Simulation summary

HSE06 hybrid DFT predicts that rhombohedral MoLaS$_{3}$ (R-3) has a computed smallest direct band-gap energy E$_{g}$,dir of 2.04 eV and a computed energy gap including spin-orbit interaction of 1.96 eV.
r²SCAN+rVV10 predicts that VO2F (Cmcm) has a bulk modulus of 60 GPa.
r2SCAN meta-GGA gives V2B (I4/mcm) an elongation of the equilibrium crystal shape of 1, a flatness of the equilibrium crystal shape of 1.09, a fraction of the Wulff shape covered by the predominant {hkl} family of 42 %, an area-weighted mean surface energy from the Wulff construction of 3.49 J m⁻², a formation energy at a particle size of 5 nm of -0.329 eV/atom and a sphericity of the Wulff shape of 0.98.
r²SCAN+rVV10 gives rhombohedral In$_{7}$TlP$_{8}$ (R3m) a D$_{calc}$ of 5.03 g/cm3, a signed distance to the hull of all other phases (positive above) of 208 meV atom⁻¹, a cohesive energy per atom of 3.18 eV/atom and a N(E$_{F}$) of 0.23 per eV per atom.
HSE06 hybrid DFT gives orthorhombic Hf$_{2}$B$_{2}$O$_{7}$ (Pnma) a computed energy band gap of 6.57 eV.
r2SCAN meta-GGA gives tetragonal FeBa$_{2}$O$_{4}$ (I4/mmm) a formation energy of -2.44 eV/atom.
HSE06 hybrid DFT gives orthorhombic MgLa$_{2}$O$_{4}$ (Pbam) a computed energy band gap of 3.73 eV.
r2SCAN meta-GGA gives Ba7H12F2 (P-6) a D$_{calc}$ of 4.39 g/cm3, a signed distance to the hull of all other phases (positive above) of 55 meV atom⁻¹ and a cohesive energy per atom of 3.19 eV/atom.
r²SCAN+D4 gives BiO2 (C2/c) a V/N of 14.1 Å3/atom. When BiO2 (C2/c) is measured, the volume is 13.98 Å³/atom (diffraction).
the study of adsorption in HSE06+D4 (starting from r²SCAN's structures) gives the (0001) surface of Mo3Au2N2 (P-3m1) a CO adsorption energy (HSE06+D4) of -0.46 eV.
r²SCAN+rVV10 gives Ba3In2Sn2Br2 (P63/mmc) a formation energy of -1.29 eV/atom.
DFT (PBEsol) predicts that hexagonal AgNi$_{2}$Mg$_{3}$La$_{3}$ (P-62m) has a magnetic moment per atom of 0.00 μB per atom.
r²SCAN+rVV10 gives trigonal Sc$_{2}$Ge$_{3}$Cl$_{12}$ (P31m) a magnetic moment per atom of 0.00 μB per atom.
HSE06 hybrid DFT predicts that monoclinic Y$_{3}$SbO$_{6}$ (C2/c) has a magnetic moment per atom of 0.00 μB per atom.
r2SCAN meta-GGA gives trigonal In$_{4}$Mo$_{6}$Mg$_{2}$Sc$_{3}$C$_{6}$ (P-3c1) a V/N of 15.3 Å3/atom.
r2SCAN meta-GGA gives cubic SnFe$_{3}$ (Pm-3m) a largest site-resolved magnetic moment of 2.81 μ_B, a volume magnetization μ$_{0M}$ of 1.65 T and a magnitude of the spin polarisation of the Fermi-level density of states of 14 %. As measured, SnFe3 (P63/mmc) has an ordered moment of 2.2 μB (for Fe, saturation magnetisation) and a saturation magnetisation of 1.48 T (300 K).